Calculated properties

When BiRbTe2 in P6_3/mmc is calculated with PBEsol, the length of lattice vector a is 4.527 Å, the lattice constant c is 17.00 Å, the crystal density is 6.048 g/cm³ and the average nearest-neighbor distance is 3.261 Å.
We ran PBE on B1 GaN (+0.8% [111] uniaxial strain) and found that its length of lattice vector a is 4.277 Å, its crystal density is 7.110 g/cm³, its average nearest-neighbor distance is 2.138 Å, its shortest bond length from N to its first coordination sphere is 2.138 Å, its longest N bond length in the first coordination shell is 2.138 Å and its avg. transverse strain εT is -0.100 %. Experimentally, unstrained GaN (zincblende, wurtzite) has a density of 6.1 g/cm³ (300 K).
We ran rev-vdW-DF2 on PtSnWSe6 in P3m1 (at 1 GPa) and found that its length of lattice vector a is 3.665 Å, its lattice constant c is 17.22 Å, its crystal density is 8.055 g/cm³, its average nearest-neighbor distance is 2.601 Å, its shortest bond length from Sn to its first coordination sphere is 2.690 Å and its longest Sn bond length in the first coordination shell is 2.693 Å.
When Br3NSc2 in Ibam (at a pressure of 3 GPa) is calculated with r2SCAN, the length of lattice vector a is 6.576 Å, the b lattice parameter is 12.39 Å, the lattice constant c is 6.002 Å, the crystal density is 4.667 g/cm³, the average nearest-neighbor distance is 2.423 Å and the average of the 2 shortest interatomic distances from the Sc site is 2.116 Å.
We ran rev-vdW-DF2 on MoTe4W in P-6m2 (-2.4% (0001) biaxial strain) and found that its length of lattice vector a is 3.450 Å, its lattice constant c is 14.27 Å, its crystal density is 8.924 g/cm³, its average nearest-neighbor distance is 2.721 Å, its shortest bond length from W to its first coordination sphere is 2.724 Å and its longest W bond length in the first coordination shell is 2.724 Å.
When AsCoY in P6_3/mmc is calculated with PBE, the length of lattice vector a is 4.012 Å and the lattice constant c is 15.81 Å.
We ran PBE on AgNdO2 in I4_1/amd and found that its length of lattice vector a is 4.675 Å, its lattice constant c is 11.70 Å, its crystal density is 7.382 g/cm³ and its average nearest-neighbor distance is 2.381 Å.
We ran r2SCAN on M'-O4TaY and found that its length of lattice vector a is 5.121 Å, its b lattice parameter is 5.466 Å, its lattice constant c is 5.311 Å, its crystal density is 7.507 g/cm³, its average nearest-neighbor distance is 1.979 Å and its lattice parameter β (conventional cell) is 96.45 °. As measured, it has a = 5.109, c = 5.296 Å (powder, synchrotron X-ray diffraction, on the paper's own axes). As measured, O4TaY (M' monoclinic, P2/c) has a density of 7.55 g/cm³ (lightly doped phosphor).
We ran PBE on As4IKO6 in P6/mmm (+1% (0001) biaxial strain) and found that its length of lattice vector a is 5.420 Å, its lattice constant c is 9.536 Å, its crystal density is 3.845 g/cm³, its average nearest-neighbor distance is 2.121 Å, its shortest bond length from As to its first coordination sphere is 1.850 Å and its longest As bond length in the first coordination shell is 1.850 Å. As measured, unstrained As4IKO6 (P6/mmm) has a = 5.27, c = 9.157 Å (diffraction).
We ran PBEsol on Mo2Ti in Fmmm and found that its length of lattice vector a is 3.118 Å, its b lattice parameter is 4.517 Å, its lattice constant c is 13.12 Å, its crystal density is 8.620 g/cm³, its average nearest-neighbor distance is 2.670 Å and its shortest bond length from Ti to its first coordination sphere is 2.701 Å.
When C2NbTa in P-6 (at a pressure of 2 GPa) is calculated with PBE, the length of lattice vector a is 5.281 Å, the lattice constant c is 6.014 Å, the crystal density is 10.22 g/cm³, the average nearest-neighbor distance is 2.163 Å, the shortest bond length from Nb to its first coordination sphere is 2.149 Å and the longest Nb bond length in the first coordination shell is 2.198 Å.
When FeLu2O4 in Cmce is calculated with PBE+U, the length of lattice vector a is 5.368 Å, the b lattice parameter is 11.72 Å and the lattice constant c is 5.617 Å.
We ran r2SCAN on AgGeLa3S7 in P6_3 (+2% (0001) biaxial strain) and found that its length of lattice vector a is 10.70 Å, its lattice constant c is 5.782 Å, its crystal density is 4.761 g/cm³, its average nearest-neighbor distance is 2.482 Å, its shortest bond length from Ag to its first coordination sphere is 2.465 Å and its longest Ag bond length in the first coordination shell is 2.465 Å. In experiments on unstrained AgGeLa3S7 (hexagonal, P63), a = 10.423 Å and the density is 4.966 g/cm³ (calculated from X-ray cell).
We ran PBEsol on Pb2S3Sn in I4/mmm (at a pressure of 1 GPa) and found that its length of lattice vector a is 4.110 Å, its lattice constant c is 17.44 Å, its crystal density is 7.097 g/cm³, its average nearest-neighbor distance is 2.873 Å and its average of the 6 shortest interatomic distances from the S site is 2.906 Å.
We ran PBE on As2In3P in P3m1 and found that its length of lattice vector a is 4.321 Å, its lattice constant c is 10.59 Å, its crystal density is 5.091 g/cm³ and its average nearest-neighbor distance is 2.629 Å.
When Be3MgO4 in P3m1 is calculated with PBE, the length of lattice vector a is 2.864 Å, the lattice constant c is 9.314 Å, the crystal density is 2.894 g/cm³ and the average nearest-neighbor distance is 1.665 Å.
We ran PBEsol on CuPt-ordered AsIn2Sb in R3m (-0.8% (11-20) biaxial strain) and found that its length of lattice vector a is 4.440 Å, its lattice constant c is 21.71 Å, its crystal density is 5.689 g/cm³, its average nearest-neighbor distance is 2.674 Å, its shortest bond length from As to its first coordination sphere is 2.625 Å and its longest As bond length in the first coordination shell is 2.693 Å.
When Pb2S2SeSn in Imm2 (+3% (001) biaxial strain) is calculated with PBEsol, the length of lattice vector a is 4.298 Å, the b lattice parameter is 6.102 Å, the lattice constant c is 12.28 Å, the crystal density is 6.975 g/cm³, the average nearest-neighbor distance is 2.932 Å and the shortest bond length from S to its first coordination sphere is 2.889 Å.
When HfO4Zr in I4_1/a is calculated with PBE, the length of lattice vector a is 5.104 Å, the lattice constant c is 10.49 Å, the crystal density is 8.112 g/cm³, the average nearest-neighbor distance is 2.067 Å, the shortest bond length from Hf to its first coordination sphere is 2.093 Å and the longest Hf bond length in the first coordination shell is 2.093 Å.
We ran PBE on NbSe3Ta in P2_1/m (-3% [010] uniaxial strain) and found that its length of lattice vector a is 6.679 Å, its b lattice parameter is 3.330 Å, its lattice constant c is 9.341 Å, its crystal density is 8.411 g/cm³, its average nearest-neighbor distance is 2.582 Å and its shortest bond length from Ta to its first coordination sphere is 2.535 Å.
We ran PBE on C5Ta4 in I4/m (+2% (001) biaxial strain) and found that its length of lattice vector a is 7.191 Å, its lattice constant c is 4.351 Å, its crystal density is 11.57 g/cm³, its average nearest-neighbor distance is 2.185 Å, its shortest bond length from C to its first coordination sphere is 2.182 Å and its longest C bond length in the first coordination shell is 2.385 Å.
When P2Pb2S7 in C2 (+0.5% [001] uniaxial strain) is calculated with PBEsol, the length of lattice vector a is 11.75 Å, the b lattice parameter is 6.114 Å, the lattice constant c is 7.639 Å, the crystal density is 4.432 g/cm³, the average nearest-neighbor distance is 2.186 Å and the shortest bond length from P to its first coordination sphere is 1.995 Å.
When O4SiTi in F-43m is calculated with PBEsol (remark: doubtful), the length of lattice vector a is 7.908 Å and the average of the 4 shortest interatomic distances from the Ti site is 1.797 Å.
When InAlPAs in P3m1 is calculated with PBEsol, the length of lattice vector a is 4.063 Å, the lattice constant c is 6.720 Å, the crystal density is 4.281 g/cm³ and the average nearest-neighbor distance is 2.472 Å.
We ran r2SCAN on MoO8TaV in Cm and found that its length of lattice vector a is 19.92 Å, its b lattice parameter is 3.742 Å, its lattice constant c is 3.943 Å, its crystal density is 5.152 g/cm³, its average nearest-neighbor distance is 1.788 Å and its lattice parameter β (conventional cell) is 90.36 °.
We ran PBE+D3(BJ) on MoSeTe in R3m (-2.4% biaxial strain in the (0001) plane) and found that its length of lattice vector a is 3.307 Å, its lattice constant c is 19.90 Å, its crystal density is 7.999 g/cm³, its average nearest-neighbor distance is 2.578 Å, its shortest bond length from Mo to its first coordination sphere is 2.519 Å and its longest Mo bond length in the first coordination shell is 2.697 Å.
When O8VZr3 in Pm-3m (at a pressure of 8 GPa) is calculated with PBEsol, the length of lattice vector a is 4.937 Å, the crystal density is 6.247 g/cm³, the average nearest-neighbor distance is 2.104 Å, the shortest bond length from V to its first coordination sphere is 2.086 Å, the longest V bond length in the first coordination shell is 2.086 Å and the relative volume change is -2.909 %.
We ran r2SCAN on Sn5Ge11 in Pm (-0.8% biaxial strain in the (001) plane) and found that its length of lattice vector a is 7.241 Å, its b lattice parameter is 4.180 Å, its lattice constant c is 13.87 Å, its crystal density is 5.508 g/cm³, its average nearest-neighbor distance is 2.514 Å and its shortest bond length from Ge to its first coordination sphere is 2.428 Å.
When Mo4TaTi in P2/m is calculated with r2SCAN, the length of lattice vector a is 2.807 Å, the b lattice parameter is 4.454 Å, the lattice constant c is 7.709 Å, the crystal density is 10.55 g/cm³, the average nearest-neighbor distance is 2.707 Å and the lattice parameter β (conventional cell) is 90.03 °.
When zinc-blende SZn (at a pressure of 2 GPa) is calculated with PBE, the length of lattice vector a is 5.396 Å, the crystal density is 4.119 g/cm³, the average nearest-neighbor distance is 2.337 Å, the shortest bond length from S to its first coordination sphere is 2.337 Å, the longest S bond length in the first coordination shell is 2.337 Å and the relative volume change is -2.654 %. In the lab, SZn (β, F-43m) at ambient pressure shows a = 5.409 Å (300 K) and a density of 4.09 g/cm³ (300 K).
When BeSTeZn in Cm (+0.8% (001) biaxial strain) is calculated with r2SCAN, the length of lattice vector a is 12.79 Å, the b lattice parameter is 3.934 Å, the lattice constant c is 6.793 Å, the crystal density is 4.622 g/cm³, the average nearest-neighbor distance is 2.276 Å and the shortest bond length from S to its first coordination sphere is 2.132 Å.
When GeSi2N4 in Pm (-1% uniaxial strain along [001]) is calculated with PBE, the length of lattice vector a is 7.818 Å, the b lattice parameter is 2.999 Å, the lattice constant c is 7.764 Å, the crystal density is 3.866 g/cm³, the average nearest-neighbor distance is 1.761 Å and the shortest bond length from Si to its first coordination sphere is 1.734 Å.